Simulation summary

Task: estimate the PBEsol result for Mg2O3Zn (I4/mmm) (ε_biax = -0.5% in the (100) plane) (remark: without LO-TO splitting).
Answer: top optical phonon 564 cm⁻¹

Q: What does HSE03 give for TiCu3 (Pm-3m) (remark: doubtful; without LO-TO splitting)?
A: The top optical phonon is 233 cm⁻¹.

Task: estimate the MACE-MPA-0 (machine-learned potential) result for Hg2Mg6S7Se (P3m1) (remark: without LO-TO splitting).
Answer: top optical phonon 362 cm⁻¹

Task: estimate the PET-OMat-S (machine-learned potential) result for Nb5V3 (P4/mmm) (remark: without LO-TO splitting).
Answer: top optical phonon 234 cm⁻¹

Task: estimate the r2SCAN result for AuSb3O6 (P2/m) (remark: without LO-TO splitting).
Answer: top optical phonon 614 cm⁻¹

Q: What does MACE-MPA-0 (machine-learned potential) give for Mg2S3Te2Zn3 (R3m) (remark: without LO-TO splitting)?
A: The top optical phonon is 312 cm⁻¹.

Q: What does PBEsol give for NbPd (P2/m) (remark: without LO-TO splitting)?
A: The top optical phonon is 229 cm⁻¹.

Q: What does HSE06+D3(BJ) give for C18H8N4O2 (P21/c) (at 2 GPa) (remark: without LO-TO splitting)?
A: The top optical phonon is 3265 cm⁻¹.

Task: estimate the MACE-MPA-0 (machine-learned potential) result for LuRbTe2 (P63/mmc) (remark: without LO-TO splitting).
Answer: top optical phonon 138 cm⁻¹

Task: estimate the r2SCAN+D3(BJ) result for C4H6I2N2Zn (Cmcm) (remark: without LO-TO splitting).
Answer: top optical phonon 3143 cm⁻¹

Q: What does LDA give for Fe2MoPt (I-4m2) (remark: without LO-TO splitting)?
A: The top optical phonon is 247 cm⁻¹.

Q: What does r2SCAN give for AgAs2Rb5 (R-3m) (remark: without LO-TO splitting)?
A: The top optical phonon is 204 cm⁻¹.

Q: What does rVV10 give for C6FeGe2P6 (P-31m) (remark: without LO-TO splitting)?
A: The top optical phonon is 1234 cm⁻¹.

Task: estimate the HSE03 result for Mg3Pd2Y (P6/mmm) (remark: without LO-TO splitting).
Answer: top optical phonon 416 cm⁻¹

Task: estimate the r2SCAN+D3(BJ) result for C50H60N4S2 (P-1) (at 4 GPa) (remark: without LO-TO splitting).
Answer: top optical phonon 3245 cm⁻¹

Q: What does PBEsol give for BiK2Na (P63/mmc) (remark: without LO-TO splitting)?
A: The top optical phonon is 146 cm⁻¹.

Q: What does SevenNet-0 (machine-learned potential) give for Cd3Be3S2Se4 (P3m1) (remark: without LO-TO splitting)?
A: The top optical phonon is 573 cm⁻¹.

Task: estimate the PET-OMAD-S+D3(BJ) (machine-learned potential) result for C4Te6 (P21/c) (remark: without LO-TO splitting).
Answer: top optical phonon 1471 cm⁻¹

In experiments on unstrained CrSi2 (P6422), the highest zone-centre phonon is 456 cm⁻¹ (single crystal, 295 K, circularly polarised Raman).
Q: What does PBEsol give for C40 chromium disilicide (P6222) (uniaxially strained by +0.5% along [0001]) (remark: without LO-TO splitting)?
A: The top optical phonon is 480 cm⁻¹.

Q: What does r2SCAN give for Cd3Hg2S6Zn (P3m1) (remark: without LO-TO splitting)?
A: The top optical phonon is 324 cm⁻¹.

Q: What does HSE06 give for Cu2TiZn (P4/mmm) (remark: without LO-TO splitting)?
A: The top optical phonon is 244 cm⁻¹.

Q: What does PBEsol give for B4Co2Ta (Immm) (remark: without LO-TO splitting)?
A: The top optical phonon is 823 cm⁻¹.

Task: estimate the PET-OMat-S (machine-learned potential) result for Co3Cu7 (C2/m) (remark: without LO-TO splitting).
Answer: top optical phonon 260 cm⁻¹

Task: estimate the r2SCAN result for Zr2FeZn3 (P63/mmc) (remark: doubtful; without LO-TO splitting).
Answer: top optical phonon 284 cm⁻¹